Within PBE, CaCuV4O12 (P-1, #2) (under biaxial strain of +0.75% in the (001) plane) is found to have a lattice constant a of 5.467 Å, a lattice constant b of 7.062 Å, a lattice constant c of 7.233 Å, a density of 3.264 g/cm³, a mean distance to the nearest neighbour of 1.765 Å and a shortest distance from O to its first shell of neighbours of 1.634 Å.
Within PET-OMAD-S (machine-learned potential), BiSbTe3 (Cc, #9) is found to have a formation energy of -0.07 eV per atom.
C49 HfSi2 (Cmcm, #63) was studied in r2SCAN (remark: doubtful: it includes the strain energy of another functional's geometry), where its formation energy equals -0.56 eV per atom.
MnPtTe2 (Pmma, #51) (+2% strain along [100], no Poisson relaxation) was studied in PBEsol, where its calculated band gap equals 0.00 eV.
rutile GeO2 (at 5 gigapascals) was studied in PBE, where its static dielectric constant equals 14.3. When GeO2 (P42/mnm) at ambient pressure is measured, the static permittivity is 14.5 (single crystal, in the basal plane, infrared reflectance).
Within PET-OMAD-S (machine-learned potential), Sc3Ga2N5 (C2/m, #12) is found to have a lowest optical phonon at the zone centre (negative if imaginary) of 105.7 cm⁻¹.
Within MACE-MPA-0 (machine-learned potential), Fe6PtNi (P4/mmm) (-0.75% biaxial strain in the (110) plane) is found to have a volume of 12.4 Å³ per atom.
Within rev-vdW-DF2, SnHg4SeTe4 (R3m, #160) is found to have a density of 8.957 g/cm³, a mean distance to the nearest neighbour of 3.014 Å, a lattice constant a of 4.293 Å, a lattice constant c of 52.64 Å and a mean distance from the Hg site to its 6 nearest neighbours of 3.041 Å.
Cu2InGaTe4 (I-4) (+3% uniaxial strain along [001]) was studied in PBE0, where its calculated smallest direct gap equals 1.639 eV. When Cu2InGaTe4 (alloy, I-42d) is measured, the band gap is 1.27 eV (film, optical absorption).
Ti3CoPd2Ge3 (Amm2, #38) (-0.5% uniaxial deformation along [100]) was studied in PBE, where its longest distance from Pd to its first shell of neighbours equals 3.092 Å and its mean transverse strain equals 0.189 %.
CdMn3Se4 (P3m1) (+1.6% biaxial strain in the (0001) plane) was studied in MACE-MPA-0 (machine-learned potential), where its volume equals 27.9 Å³ per atom.
NbN (Fm-3m, #225) was studied in PBE (remark: doubtful), where its density of states within about 0.2 eV of the Fermi level equals 0.435 states/eV per atom.
A sheet of HfZrN2I2 was studied in LDA, where its lowest optical phonon at the zone centre (negative if imaginary) equals 64.28 cm⁻¹.
Cs2NaAlH6 (Fm-3m, #225) was studied in PBEsol, where its calculated band gap equals 2.09 eV.
NaLiNb2O6 (R3, #146) was studied in vdW-DF-C09 (remark: doubtful: it includes the strain energy of another functional's geometry), where its formation energy equals -2.73 eV per atom.
HfZr3Se8 (C2/c, #15) was studied in PBE+rVV10L, where its calculated smallest direct gap equals 0.573 eV.